cubic niobium-three-tin; HSEsol; lattice constant a 5.244 angstrom [measured: a = 5.29 Å (A15, annealed at 1200 C)]
YGG in Ia-3d; vdW-DF-cx; mean atomic volume 12 Å³ per atom [measured: volume 11.55 Å³/atom (diffraction)]
alpha-BiB3O6 in C2; LDA; εs 9 [measured: static permittivity 13.8 (α, single crystal, 298 K, component eps33, constant stress)]
iron(III) selenite in P63/m; PBE+U; local spin moment on Fe 3.85 μB
wurtzite cadmium(II) selenide in P63mc, geometry: r2SCAN-rVV10; QSGW; calculated direct band gap 2.33 eV [measured: band gap 1.73 eV (wurtzite)]
corundum-type Mg4Ta2O9; r2SCANh; εs 12 [measured: static permittivity 11.5 (corundum-type, ceramic, at microwave frequencies)]
CsCl-type CsBr in Pm-3m, on the r2SCAN+rVV10 structure; DD-r2SCANH with spin-orbit coupling; calculated direct band gap 7.28 eV [measured: band gap 7.3 eV (CsCl type, mostly low-temperature values)]
wurtz-stannite Cu2MgSiS4; PBEsol; E_form -0.7 eV atom⁻¹
Bi7O5F11 in C2; optB86b-vdW; mean atomic volume 15 Å³ per atom [measured: volume 14.85 Å³/atom (293 K, diffraction)]
wurtzite GaN in P63mc; LDA; lattice constant a 3.152 angstrom; c-axis length 5.138 angstrom [measured: a = 3.18, c = 5.166 Å (hexagonal)]
cadmium selenochromite spinel; r²SCAN; orientation-averaged shear modulus G 28.1 GPa; isotropic Young's modulus 74.6 GPa; polycrystalline Poisson's ratio ν 0.330; c11 97.4 GPa; c12 61.0 GPa; c13 61.0 GPa
tetragonal TlSe in I4/mcm, on the r2SCAN+rVV10 structure; GLLB-SC; calculated direct band gap 0.96 eV [measured: smallest direct gap 1.05 eV (along c, polarised optical measurement)]